{"compound": "CdBe6S7", "space_group": "R3m", "method": "HISS", "computed bandgap [eV]": 3.02}
{"compound": "AlB2P3", "space_group": "P3m1", "method": "GW (G0W0 from r²SCAN)", "computed bandgap [eV]": 1.11}
{"compound": "MgLaNS", "space_group": "P4/mmm", "method": "r²SCANh", "computed bandgap [eV]": 1.28}
{"compound": "zinc-blende MgTe", "system": "ε_[110] = -1.2%, uniaxial", "lab value": "unstrained MgTe (F-43m): band gap 3.67 eV (2 K)", "method": "DFT-r2SCAN", "computed bandgap [eV]": 3.07}
{"compound": "GaAl3As2PSb", "space_group": "Pm", "system": "(001) biaxial strain, ε_∥ = +1%, ε_⊥ = 0", "method": "DFT-HSE06", "computed bandgap [eV]": 0.91}
{"compound": "Ag2CuPbTe4", "space_group": "I-42m", "method": "DFT-r2SCAN", "computed bandgap [eV]": 0.00}
{"compound": "Zn3PI3", "space_group": "Pm", "method": "DFT-HSE06", "computed bandgap [eV]": 3.02}
{"compound": "B2PAs", "space_group": "P-4m2", "method": "DFT-HSE06", "computed bandgap [eV]": 1.81}
{"compound": "In3N2As", "space_group": "I-4m2", "method": "SG4", "computed bandgap [eV]": 0.00}
{"compound": "Sc3CuO6", "space_group": "P-1", "system": "(010) biaxial strain, ε = +1.5%", "method": "DFT-HSE06", "computed bandgap [eV]": 2.07}
{"compound": "As4S3O", "space_group": "P1", "method": "DFT-PBEsol", "computed bandgap [eV]": 0.23}
{"compound": "GaAl2P3", "space_group": "I-4m2", "system": "ε_[001] = +2.4%, uniaxial", "method": "SOGGA11-X", "remark": "doubtful: the pseudopotential, basis or grid may have caused an error", "computed bandgap [eV]": 4.02}
{"compound": "HfZrTa4", "space_group": "F-43m", "method": "DFT-HSE06", "computed bandgap [eV]": 0.00}
{"compound": "CaGa2SiP4", "space_group": "I-42m", "method": "DFT-HSE06", "computed bandgap [eV]": 1.41}
{"compound": "Sn2AuI7", "space_group": "P-1", "method": "DFT-HSE06", "computed bandgap [eV]": 1.16}
{"compound": "TiSnS2Te2", "space_group": "C2", "method": "DFT-r2SCAN", "computed bandgap [eV]": 1.11}
{"compound": "CuGa2AsS2", "space_group": "I-4m2", "system": "ε_[100] = +1%, uniaxial", "method": "DFT-r2SCAN", "computed bandgap [eV]": 0.34}
{"compound": "In6PSb5", "space_group": "C222", "method": "DFT (LDA)", "computed bandgap [eV]": 0.00}
{"compound": "Ba2PdO4", "space_group": "Cmmm", "method": "CAM-B3LYP", "computed bandgap [eV]": 4.77}
{"compound": "Cs2MgH4", "space_group": "I4/mmm", "method": "HISS", "computed bandgap [eV]": 4.45}
{"compound": "RbSeO4", "space_group": "P-1", "system": "at the lattice parameters of KSeO4", "method": "HISS", "computed bandgap [eV]": 7.25}
{"compound": "RbScGeBr6", "space_group": "P312", "method": "DFT-HSE06", "computed bandgap [eV]": 3.87}
{"compound": "Ba3SrAg4P2As2", "space_group": "Cm", "method": "DFT-HSE06", "computed bandgap [eV]": 0.76}
{"compound": "Rb3Al2GaBi3H3", "space_group": "R3", "method": "DFT (LDA)", "computed bandgap [eV]": 0.56}
{"compound": "In2Al2SbAs3", "space_group": "P-4m2", "system": "+1.5% axial strain along [001] at fixed cross-section", "method": "PBEsol+D3+SOC", "computed bandgap [eV]": 0.00}
{"compound": "MgYPdGa", "space_group": "F-43m", "method": "DFT-HSE06", "computed bandgap [eV]": 0.00}
{"compound": "Rb2HgGeSe4", "space_group": "I-42m", "system": "(100) biaxial strain, ε = -0.5%", "method": "DFT-HSE06", "computed bandgap [eV]": 2.51}
{"compound": "ZnIr2Ga", "space_group": "Fm-3m", "system": "on the lattice of ZnCo2Ga", "method": "DFT-HSE06", "computed bandgap [eV]": 0.00}
{"compound": "BSiPN4", "space_group": "R3", "system": "(10-10) biaxial strain, ε = +3%", "method": "PBEsol+D3", "computed bandgap [eV]": 3.71}
{"compound": "NaAlAsH", "space_group": "P6_3mc", "method": "MN15-L", "computed bandgap [eV]": 2.47}
{"compound": "La2InNiB2N2", "space_group": "P-4m2", "method": "MS0", "computed bandgap [eV]": 0.00}
{"compound": "YHfZr2N", "space_group": "P4/mmm", "method": "HSEsol+SOC", "computed bandgap [eV]": 0.00}